Calculated properties

SrGe2 (space group P-3m1) by r²SCAN → unit-cell parameter a 4.131 Å, lattice parameter c 5.146 Å, calculated density 5.085 g/cm^3, ⟨d_NN⟩ 2.774 Å, separation of the closest pair of atoms 2.577 Å [experiment: a = 4.104, c = 5.165 Å (diffraction)]
GdNiSi (space group P4/nmm), (100)-oriented surface, 4.0 Å thick film by GGA-PBEsol → vacuum work function 3.3 eV
SrCa2MgPb2 (space group Pmn21) by GGA-PBE → unit-cell parameter a 5.098 Å, b-axis length 8.176 Å, lattice parameter c 9.979 Å
Y3In2Al2GaN8 (space group Cm) by GGA-PBEsol → maximum phonon frequency at Γ (simulation cell) 638.9 1/cm
LaPd2P2 (space group Fmmm) by vdW-DF-cx → V/N 17 Å3/atom
HZO (HfZrO4) (space group P21/m) by r²SCAN → theoretical energy band gap 4.8 eV
D022 zirconium trialuminide (space group I4/mmm), neutral aluminum-site vacancy (V_Al) (site 2 of 2), 36-atom supercell by GGA-PBE → mean outward displacement of first-shell atoms from the defect site -0.012 Å, displacement d_max of the most displaced host atom 0.044 Å
CsLaNF (space group R3m), carbon atom occupying a nitrogen lattice site (C_N), 1 out of 7 by PBEsol+D3(BJ) → net spin magnetic moment per cell 0.999 μ_B, maximum atom-resolved spin moment 0.337 μ_B
SnPtSe4 (space group C2/m), sheet, 2 layers by vdW-DF-cx → ionization potential 5.5 eV
AlCu, slab model of the (100) surface, thickness of about 9 Å, with substitution of the outermost Al by Ni by GGA-PBE → density of states N(E) averaged over approximately E_F ± 0.2 eV 0.511 states/eV per atom
GST124 (GeSb2Te4) (space group R3m), arsenic atom occupying a tellurium lattice site (As_Te) (next to 3 Sb), 1 out of 16 by LDA → ΔE_sub 0.3 eV
demicheleite-(Cl) (BiSCl) (space group Pnma), neutral Bi interstitial, 24-atom cell, from the pure elements by PBE+D3(BJ) → formation energy 2.3 eV